1. Pb₅Se₃Te₂ [No. 71], P = 2 GPa: MACE-MPA-0 (machine-learned potential) (remark: without LO-TO splitting) highest Γ-point phonon frequency 166 cm-1
2. SrTiO₃ [No. 148], under biaxial strain of +3% in the (10-10) plane, other dimensions fixed: DFT-r2SCAN (remark: without LO-TO splitting) highest Γ-point phonon frequency 672 cm-1 [lab value: unstrained SrTiO3 (cubic perovskite, Pm-3m): highest zone-centre phonon = 544 cm⁻¹ (single crystal, 300 K, infrared ellipsometry)]
3. RbLi2Sb [Fm-3m]: HSE12 (remark: without LO-TO splitting) highest Γ-point phonon frequency 230 cm-1
4. GaAlP2 [Pmm2]: DFT-r2SCAN (remark: without LO-TO splitting) highest Γ-point phonon frequency 456 cm-1
5. Pt2AgAu [P2/m], -1% biaxial strain in the (001) plane: DFT-PBEsol (remark: without LO-TO splitting) highest Γ-point phonon frequency 213 cm-1
6. CaLiYIn [No. 216]: SevenNet-l3i5 (machine-learned potential) (remark: without LO-TO splitting) highest Γ-point phonon frequency 190 cm-1
7. Ga₄Al₃NAs₆ [No. 160], in the Ga₄Al₃NP₆ lattice: PET-MAD-S 1.6 (machine-learned potential) (remark: without LO-TO splitting) highest Γ-point phonon frequency 650 cm-1
8. CsKBr₂ [No. 166], P = 3 GPa: DFT-r2SCAN (remark: without LO-TO splitting) highest Γ-point phonon frequency 154 cm-1
9. AlBAs₂ [No. 115], -1.5% (001) biaxial strain: PET-MAD-S 1.6 (machine-learned potential) (remark: without LO-TO splitting) highest Γ-point phonon frequency 653 cm-1
10. VGe₂ [No. 139]: DFT (LDA) (remark: without LO-TO splitting) highest Γ-point phonon frequency 252 cm-1
11. TiMoGeC₃ [No. 156], in the TiMoSiC₃ lattice: PET-OMat-S (machine-learned potential) (remark: without LO-TO splitting) highest Γ-point phonon frequency 751 cm-1
12. Ti₄V₂CN [No. 164]: MACE-MPA-0 (machine-learned potential) (remark: without LO-TO splitting) highest Γ-point phonon frequency 594 cm-1
13. Be₃ZnO₄ [No. 121]: DFT-PBEsol (remark: without LO-TO splitting) highest Γ-point phonon frequency 786 cm-1
14. Lu2CN2O2 [P63/mmc]: DFT-PBEsol (remark: without LO-TO splitting) highest Γ-point phonon frequency 2230 cm-1
15. Ti₂CuPb [No. 123]: AM05 (remark: without LO-TO splitting) highest Γ-point phonon frequency 289 cm-1
16. CdZn₃S₂Se₂ [No. 160], in the MgZn₃S₂Se₂ lattice: DFT-PBEsol (remark: without LO-TO splitting) highest Γ-point phonon frequency 329 cm-1